Simulation summary

When the (110) surface of In2SnTe in I-42d is calculated with DFT-r2SCAN, the surface energy per unit area is 0.38 J m⁻².

In the lab, Na (Im-3m) shows a mean surface energy of 0.234 J/m² (estimated from the liquid's surface energy at the melting point). When the (100) surface of elemental sodium (Na) in P42/mnm, no. 136 is calculated with DFT-r2SCAN, the surface energy per unit area is 0.25 J m⁻².

When Mg3Mn2Ti5N10 in Cm, no. 8 is calculated with DFT-r2SCAN, the highest magnetic moment on any atom is 3.57 μB and the energy of the lowest non-ferromagnetic order relative to the ferromagnetic state is -27.9 meV per magnetic atom.

We ran HSEsol on Pb2PtHfSn2O12 in P2/c, no. 13 and found that its total magnetic moment per atom is 0.00 Bohr magnetons per atom.

When the (11-3) surface of ScTi8O6 in P2/m, no. 10 is calculated with DFT-r2SCAN, the surface energy per unit area is 1.54 J m⁻².

We ran DFT-HSE06 on KNaSbAsF10 in P-1, no. 2 and found that its calculated bandgap energy is 4.89 eV.

We ran DFT-r2SCAN on the (0001) surface of W2Mo2C3 in P63/mmc and found that its surface energy per unit area is 2.58 J m⁻².

When Ba3Hf2TaNbO12 in Cmme is calculated with DFT-HSE06, the calculated bandgap energy is 4.05 eV.

We ran DFT-PBEsol on UHf3C4 in P4/nmm and found that its bulk modulus B is 223 GPa.

We ran DFT-r2SCAN on NaCl-type erbium monoantimonide (remark: 4f moments left out) and found that its total magnetic moment per atom is 0.00 Bohr magnetons per atom.

When Rb6Al3H4F11 in Pmmm is calculated with DFT-r2SCAN, the mass density is 3.10 g/cm3, the energy above the lowest-energy combination of other phases is 17 meV per atom and the cohesive energy (E_coh) is 4.08 eV/atom.

Experimentally, PbO (litharge, P4/nmm) has a formation enthalpy of -219 kJ/mol (298 K). We ran DFT-r2SCAN on lead monoxide (PbO) in Aem2, no. 39 and found that its ΔHf is -1.23 eV/atom.